compound & symmetry & system & method & remark & result & experiment \\
\hline
GaAlO3 & R3c, rhombohedral & - & HSE06@PBE & - & calculated lowest direct band-gap energy E_dir 6.077 eV & GaAlO3 (alloy, R-3c): band gap = 6.45 eV (film, XPS energy-loss onset) \\
HfNbCrN3 & P3m1, trigonal & neutral v(Hf) defect, 24-site supercell & optB86b-vdW & doubtful: the cells may differ in a second way, such as a distortion that only some of them made, so their differences needn't come from the stated change & average DOS within approximately ±0.4 eV of the Fermi level 0.319 states/eV per atom; spin polarization P close to the Fermi level 2.99 %; net spin magnetization integrated over the cell 9.951 μ_B; largest local magnetic moment (spin contribution) 2.458 μ_B & - \\
anatase HfO2 & I41/amd & neutral Hf interstitial, 30-atom cell, O-rich & GGA-PBEsol & doubtful: it includes the strain energy of another functional's geometry & formation energy E_f 14.50 eV & - \\
LaY & P3m1, trigonal & - & optB88-vdW & - & average DOS within approximately ±0.4 eV of the Fermi level 1.535 states/eV per atom & - \\
RhCoPtAl3 & Immm, orthorhombic & - & PET-OMat-S (machine-learned potential) & - & atomic volume 13.3 Å3/atom & - \\
(110)-oriented rock-salt titanium carbide surface & - & film 15.3 angstroms in thickness & GGA-PBE & - & workfunction 3.93 eV & work function = 3.7 eV ((110) face) \\
ScCu2GaO4 & P-3m1, trigonal & neutral v(Ga) defect, 32-site supercell & r2SCAN+D3(BJ)-ATM & - & calculated largest eigenvalue gap in the neighborhood of the Fermi level 1.795 eV; calculated energy gap between occupied and unoccupied states 0.000 eV & - \\
orthorhombic tridymite (SiO2) & C2221 & (110) surface, 4.4 Å film & GGA-PBEsol & - & calculated band gap 5.49 eV & bulk SiO2 (amorphous, fused silica): band gap = 9.0 eV (298 K) \\
Cu2ReBr6 & R-3, rhombohedral & - & rev-vdW-DF2 & - & largest local magnetic moment (spin contribution) 2.159 μ_B & - \\
HfSn3Te6S2 & - & isolated sheet & DFT-LDA & doubtful: it includes the strain energy of another functional's geometry & enthalpy of mixing from the two-dimensional end members HfSn3S8 and HfSn3Te8 of the same structure type -2.230 meV/atom & - \\
Ga2SeS & P-6m2, hexagonal & Sb(Se) defect, site fraction 1/8 & optB88-vdW & doubtful & calculated largest eigenvalue gap in the neighborhood of the Fermi level 0.494 eV & - \\
(010)-oriented In2GaAlAs4 surface & Cm, monoclinic & film 6.2 angstroms in thickness & GGA-PBEsol & - & mean nearest-neighbor separation 2.496 Å; film thickness (nucleus to nucleus) 4.758 Å; shortest interatomic distance 2.424 Å & - \\
Si3Ge5 & P3m1 & - & HSE & - & calculated largest eigenvalue gap in the neighborhood of the Fermi level 0.958 eV; calculated energy gap between occupied and unoccupied states 0.958 eV & - \\
Cu2Al3 & P-3m1 & (10-10) surface, 10.8 Å film & PBEsol+D3(BJ) & - & workfunction 4.51 eV & - \\
ScLuAl2O6 & P-3m1, trigonal & Cl(O) defect (site 1 of 3), site fraction 1/18 & r²SCAN & - & net spin magnetization integrated over the cell 0.997 μ_B; largest local magnetic moment (spin contribution) 0.159 μ_B & - \\
(110)-oriented AuCuAl4 surface & Cmme, orthorhombic & film 4.4 angstroms in thickness & DFT-LDA & doubtful & total density of states (TDOS) at E_F 0.753 states/eV per atom & - \\
(001)-oriented B20 chromium monosilicide surface & - & film 11.4 angstroms in thickness & GGA-PBEsol & doubtful & γ_surf 2.54 J/m^2 & - \\
Ge7Si & Amm2, orthorhombic & neutral v(Ge) defect (site 2 of 5), germanium-rich, 32 atoms/cell & PET-OMAD-S (machine-learned potential) & - & formation energy E_f 2.23 eV & - \\
ZrTi4N5 & I4/m & neutral O interstitial, 30-atom cell, from the pure elements & r²SCAN & - & formation energy E_f 1.06 eV & - \\
(110)-oriented RuAl2 surface & I4/mmm, tetragonal & film 13.4 angstroms in thickness & GGA-PBE & - & γ_surf 1.73 J/m^2 & - \\
Li2CoTiO4 & C2/m, monoclinic & Ni(Li) defect, 25% Ni-doped & GGA-PBE & - & a-axis lattice constant 9.985 Å; unit cell dimension b 2.950 Å; unit-cell parameter c 5.069 Å; ⟨d_NN⟩ (dopant site, 6-fold coordination) 2.118 Å; change in cell volume per atom 0.112 % & - \\
(110)-oriented MnCuInAl surface & P4mm, tetragonal & film 6.3 angstroms in thickness & GGA-PBE & - & workfunction 4.38 eV & - \\
(11-20)-oriented W2Ag surface & P-3m1, trigonal & film 9.3 angstroms in thickness & GGA-PBE & - & mean nearest-neighbor separation 2.660 Å; film thickness (nucleus to nucleus) 7.359 Å; shortest interatomic distance 2.657 Å & - \\
yttrium tantalate (YTaO4) & P21, monoclinic & (100) surface plane, film 5.2 angstroms in thickness & HSE06@PBE & - & ionization energy 7.91 eV & - \\